DFT results

With HSE06, we obtain for orthorhombic Ag₂ZnSn (Cmmm, orthorhombic) (remark: doubtful: it relaxed to a cell whose proportions differ from the given one's by over 8%) a wavenumber of the lowest-lying optical phonon at the Brillouin zone centre (negative if imaginary) of 30.63 cm⁻¹.
With optB86b-vdW, we obtain for trigonal BiGaSO₆ (P312, trigonal) an average volume per atom of 11.4 A^3/atom.
With MACE-MPA-0+D3(BJ) (machine-learned potential), we obtain for Hf2ZrS4Se2 (P3m1) an arithmetic mean of the Voigt and Reuss shear moduli of 24.16 GPa, a Young's modulus E in the Hill approximation of 60.28 GPa, a C11 of 137.7 GPa, a C12 of 25.63 GPa, a C13 of 9.74 GPa and a C33 of 45.99 GPa.
With GW (G0W0@PBEsol), we obtain for trigonal CaSnF₆ (P312, trigonal) a theoretical E_gap of 9.69 eV.
With PBEsol, we obtain for trigonal KLaGeF₆ (P3, trigonal) a total (electronic + ionic) dielectric constant of 12.7.
Calculations on tetragonal Sr₄SbTe₂Cl (I4/mmm, tetragonal) (+2.4% biaxial strain in the (100) plane) with r2SCAN yield an energy difference ΔE with respect to the unstrained lattice of 9.075 meV/atom and a mean in-plane normal stress in the tension-positive convention of 1.551 GPa.
With PBEsol, we obtain for tetragonal TaAg₂Cu₃ (P4mm, tetragonal) (at 8 GPa) a wavenumber of the lowest-lying optical phonon at the Brillouin zone centre (negative if imaginary) of 83.42 cm⁻¹.
Calculations on WRu2Li (Fm-3m) with r2SCAN yield a dimensionless electron–phonon coupling λel-ph of 0.478 and a mean free path le of conduction electrons at 300 K of 4.998 nm.
Calculations on β-BaHfP₂O₈ with LDA yield an average volume per atom of 14.4 A^3/atom.
With DD-r2SCANH, we obtain for orthorhombic AgSbS₂ (Pnma, orthorhombic) a theoretical minimum direct energy gap of 1.956 eV. In the lab, AgSbS2 (miargyrite, monoclinic, Cc) shows a band gap of 1.72 eV (powder, diffuse reflectance spectroscopy).
With r2SCAN+rVV10, we obtain for black P (Cmce, orthorhombic) (+3% shear strain between [100] and [001]) a D(E) averaged from about 0.2 eV below to about 0.2 eV above EF of 0.015 states/eV per atom, an energy difference ΔE with respect to the unstrained lattice of 3.478 meV/atom and a tangential stress of 1.880 GPa.
With HSE12s, we obtain for rhombohedral CdAlF₆ (R3̄m, rhombohedral) (on the lattice of CdTlF6) a D(E) averaged from about 0.2 eV below to about 0.2 eV above EF of 1.321 states/eV per atom.